formula  space group  system  measured  theory  remark  result
Zr2NbCN  C2  -  -  HSE06  -  near-Fermi-level density of states (DOS, window half-width ≈ 0.2 eV) 0.261 states/eV per atom
Al₃IrHf₂  R3̄m, no. 166  -  -  PBEsol  -  ρ(300 K) 27.7 uOhm cm
Al₂AgCuBr₈  C2, no. 5  -  -  r2SCAN  -  low-frequency dielectric constant 4.8
BiSb₃S₄TeSe  Cm, no. 8  -  -  rVV10  -  electron effective mass m* 0.62 m_0
Zn₃Hg₂MgS₆  P3m1, no. 156  -  -  r2SCANh  -  V/N 22.1 Å³ per atom
Co₂MoTa  Cmmm, no. 65  -  -  PBEsol  without LO-TO splitting  ω_max(Γ) 265 cm^-1
Sc2InGaN4  Amm2  -2.4% uniaxial strain along [100]  -  PET-OMat-S (machine-learned potential)  -  V/N 14.1 Å³ per atom
TaSr₃N₃  Cmcm, no. 63  -  -  r2SCAN  -  lowest zone-center optical phonon frequency (negative if imaginary) 23.81 cm^-1; ε∞ (isotropic average) 6.481; direction-averaged n(0) 2.546
Co₂RuScC  P4/mmm, no. 123  -  -  HSE06  doubtful  B0 175 GPa
GaCsS₂-mC16  -  -  -  DD-r2SCANH  -  computed minimum vertical band gap 5.531 eV
NiCo  Pm3̄m, no. 221  -  -  HSE06  -  formation enthalpy -0.05 eV/atom
ZrCdCs₂O₄  I4̄, no. 82  -  -  LAK  -  computed E_gap 3.57 eV
SnPt  P2₁3, no. 198  -  -  r2SCAN  -  near-Fermi-level density of states (DOS, window half-width ≈ 0.4 eV) 0.382 states/eV per atom
AlNbTa  I4mm, no. 107  -  -  PBEsol  -  computed E_gap 0.00 eV
Ba2RuRhSi2  P-4m2  -  -  PBEsol  -  B0 26 GPa
ordered Sr₀.₅Ca₀.₅Te₃  P4̄, no. 81  -  -  PBEsol  without LO-TO splitting  ω_max(Γ) 160 cm^-1
NbTa₂CN₂  Pm, no. 6  -  -  PET-OMAD-S (machine-learned potential)  -  formation enthalpy -0.96 eV/atom
Ga₃PtLa  I4mm, no. 107  -  -  PET-OMAD-S (machine-learned potential)  -  B0 91 GPa
Au₂RhLa  I4/mmm, no. 139  -  -  PBEsol  -  near-Fermi-level density of states (DOS, window half-width ≈ 0.2 eV) 0.202 states/eV per atom; ⟨vF⟩ 6.452 10⁵ m/s; modulus of rigidity (Hill average) 36.77 GPa; polycrystalline Young's modulus (Hill) 101.0 GPa; elastic tensor component C11 163.8 GPa; elastic tensor component C12 141.6 GPa
Bi₄SnS₇  P3̄m1, no. 164  -  -  rVV10  -  hole effective mass (harmonic mean over directions) 0.393 m_0; modulus of rigidity (Hill average) 23.47 GPa; polycrystalline Young's modulus (Hill) 59.00 GPa; elastic tensor component C11 91.90 GPa; elastic tensor component C12 27.69 GPa
SbP₃  R3, no. 146  -  -  r2SCAN+D4  doubtful  low-frequency dielectric constant 20.7
TaRuSb  F-43m  -  -  PBEsol  -  formation enthalpy -0.36 eV/atom
ottemannite Sn₂S₃  -  -  band gap = 1.1 eV (single crystal, XPS and inverse photoemission)  rev-vdW-DF2  -  computed E_gap 0.59 eV
Sn₃Ag₂Ba  P6/mmm, no. 191  -  -  optB88-vdW  doubtful  near-Fermi-level density of states (DOS, window half-width ≈ 0.2 eV) 0.429 states/eV per atom